Simulation summary

Calculations on MgScZr2N [P4/mmm, no. 123] with MS-PBEl yield a density of electronic states g(E) within roughly 0.2 eV on either side of the Fermi level of 0.458 states/eV per atom.
Calculations on Ti2Pt2Au2InAl [P-4m2, no. 115] with PBEsol yield an elastic stiffness constant C33 of 183.7 GPa, an elastic stiffness constant C44 of 42.87 GPa, a VRH Poisson's ratio of 0.411, an isotropic aggregate V_P of 3.963 km s⁻¹, a shear sound speed (polycrystalline) of 1.544 km s⁻¹ and an elastic Debye temperature θ_D of 205.4 K.
Calculations on NaZr2BiTe2 [R-3m] with HISS yield a lowest optical phonon frequency at Γ (imaginary shown as negative) of 72.90 cm⁻¹.
With PBEsol, we obtain for Ti5Mn3Ge4 [C2/m] a density of electronic states g(E) within roughly 0.4 eV on either side of the Fermi level of 0.771 states/eV per atom, a spin polarization near E_F of 24.04 %, a Voigt–Reuss–Hill shear modulus of 68.38 GPa, a modulus of elasticity (Hill average) of 178.2 GPa, a highest phonon frequency at q = 0 for the cell used in the calculation of 335.4 cm⁻¹ and a highest spin moment of any atom of 2.082 μB.
Experiment gives unstrained MgSe (zinc blende, F-43m) a band gap of 4.05 eV (300 K). Calculations on rock salt MgSe ((110) biaxial strain, ε = +3%) with SCAN yield a calculated energy band gap of 2.13 eV.
Calculations on TaAu [Pmma] with PET-OMat-S (machine-learned potential) (remark: without LO-TO splitting) yield a highest Γ-point phonon frequency of 160 cm⁻¹.
Calculations on RbP3 [I4/mcm, no. 140] with r2SCAN yield a lowest optical phonon frequency at Γ (imaginary shown as negative) of 20.87 cm⁻¹, a direction-averaged optical dielectric constant of 4.536 and a mean long-wavelength refractive index of 2.130.
Calculations on Mo3W3Pt2 [C2, no. 5] with PBEsol yield an isotropic aggregate V_P of 5.175 km s⁻¹, a shear sound speed (polycrystalline) of 2.596 km s⁻¹ and an elastic Debye temperature θ_D of 348.4 K.
With r²SCAN+SOC, we obtain for In2Ga4PSb5 [P3m1] a formation enthalpy of -0.23 eV per atom.
Calculations on Ca4GeSe5 [I4, no. 79] with PET-OMAD-S (machine-learned potential) yield a formation enthalpy of -1.67 eV per atom.
Calculations on Ti2InAl [I-4m2, no. 119] with PBEsol yield a ρ × λ (directional average) of 30.70 10⁻¹⁶ Ω m², a resistivity–mean free path product in the basal plane of 40.74 10⁻¹⁶ Ω m², a (ρλ)_c of 20.57 10⁻¹⁶ Ω m² and a VRH Poisson's ratio of 0.298.
Experiment gives CuCNS (rhombohedral beta-CuCNS, R3m) a smallest direct gap of 3.84 eV (film, UV-vis absorption). With DD-r²SCANH, we obtain for 2H β-CuCNS a calculated minimum direct band gap of 4.301 eV.
With r2SCAN, we obtain for Mg2STe [R3m] (+3% biaxial strain in the (0001) plane) a strain energy per atom of 12.60 meV/atom and an avg. in-plane stress (+ = tension) of 2.365 GPa.
With PBEsol, we obtain for ZnHgTe2 [Pmn21, no. 31] (at p = 1 GPa) (remark: without LO-TO splitting) a highest Γ-point phonon frequency of 186 cm⁻¹.
Calculations on Cd2Ga2S5 [P-3m1] with r²SCAN+D3(BJ) (remark: doubtful) yield a m_h* (harmonic average over directions) of 0.828 m_0.
Calculations on CaNiCuSi [P63mc, no. 186] with revTPSS (remark: doubtful: it includes the strain energy of another functional's geometry) yield a formation enthalpy of -0.41 eV per atom.